DFT results

We ran r2SCAN+rVV10 on α-cristobalite silica and found that its magnetic moment is 0.00 μB per atom. We ran HSE06 with spin-orbit coupling where it matters, at 300 K on Ba3Zr2O7 (I4/mmm) and found that its conduction-band DOS effective mass from HSE06 is 1.05 m0. We ran r²SCAN on Ca2Si (Fm-3m) and found that its cell volume per atom is 30.6 Å3/atom. We ran the study of a defect (r2SCAN, against HSE06's band edges) on interstitial Au in orthorhombic Mg₂SrO₃ (Immm) and found that its formation energy of the defect with the Fermi level at mid-gap, under growth conditions that favour it is 4.06 eV and its energy to form the interstitial from its elemental reservoir at a mid-gap Fermi level is 4.06 eV. When monoclinic Mg₂Si₅N₈ (P2₁) is calculated with r²SCAN, the E_f is -1.20 eV per atom. When monoclinic ordered Mg₀.₈Zn₀.₂O (C2/m) is calculated with G0W0 with the Bethe-Salpeter equation (from r2SCAN) (remark: estimated for the indirect exciton, with the direct one at 6.43 eV), the calculated G0W0+BSE optical gap is 5.89 eV. When KAgCO3 (Ibca) is calculated with r²SCAN, the cell volume per atom is 14.3 Å3/atom. Experimentally, it has a volume of 14.58 Å³/atom (293 K, diffraction). When ZnC2O4 (P21/c) is calculated with HSE06 (remark: relaxed again to a volume 8% larger than its try's), the maximum phonon frequency ω_max at Γ (HSE06, no NAC) is 1687 1/cm. We ran r²SCAN on a (100)-oriented surface of AuCd-type PtMo and found that its work function is 5.10 eV. We ran r2SCAN, for its lowest face on NbAs2 (C2/m) and found that its surface energy is 1.06 J/m^2 and its workfunction ϕ is 5.11 eV. When monoclinic MnAgF₄ (P2₁/c) is calculated with HSE06 (remark: the magnetic order is undecided), the magnetic moment is 0.67 μB per atom. When cubic CaBa₂TeO₆ (Fm3̄m) is calculated with r²SCAN, the calculated direct band gap is 4.17 eV. We ran r²SCAN on tetragonal barium tritelluride (P4̄2₁m) and found that its E_f is -1.07 eV per atom. When interstitial N in rhombohedral aluminum monosulfide (R3m) is calculated with r2SCAN+rVV10, against HSE06's band edges, the EC − ED is 1.32 eV, the acceptor level above the VBM is 1.24 eV and the depth of the deepest CTL from the closest band edge is 0.97 eV. When V on Ta's site in Li4TaNb3O12 (R3) is calculated with the study of a defect in DD-RSH-CAM (with r2SCAN's lattice and size correction), the donor ionisation energy EC − ED calculated with DD-RSH-CAM is 4.11 eV. When a (0001)-oriented surface of rhombohedral platinum monoboride (R3̄m) (slab: large) is calculated with r²SCAN, the OH adsorption energy (r2SCAN) is -0.49 eV. We ran r²SCAN on orthorhombic MnTmGe (Pnma) (remark: 4f moments left out) and found that its magnetic moment is 0.00 μB per atom. We ran r²SCAN on orthorhombic RuCaO₄ (Pbcn) and found that its E_f is -1.83 eV per atom. When Ti3Ge2 (P4/mbm) is calculated with r²SCAN, the E_f is -0.70 eV per atom. We ran the study of a defect in DD-RSH-CAM (in r2SCAN+rVV10's lattice) on substitutional Li on the Ge site in orthorhombic Ag₂GeTe₂Se (Cmc2₁) and found that its DD-RSH-CAM acceptor transition level of the defect relative to the valence band maximum is 0.37 eV and its distance of the deepest charge transition level from the closer band edge, calculated with DD-RSH-CAM is 0.37 eV. When Na2ZrSe3 (C2/m) is calculated with r2SCAN+rVV10, the magnetic moment is 0.00 μB per atom. We ran r²SCAN on tetragonal CuMg₄ (P4/mbm) and found that its mass per unit volume is 2.62 g cm⁻³, its decomposition energy (negative if stable) is 62 meV/atom, its atomization energy per atom is 2.14 eV per atom and its N(EF) is 0.41 per eV per atom. When trigonal RhCaTeO₆ (P312) is calculated with r2SCAN+rVV10, the mass per unit volume is 5.29 g cm⁻³, the decomposition energy (negative if stable) is 21 meV/atom and the atomization energy per atom is 4.73 eV per atom. We ran r²SCAN on monoclinic MnHg₇Cu₁₆Ge₈S₃₂ (Cm) and found that its E_f is -0.40 eV per atom.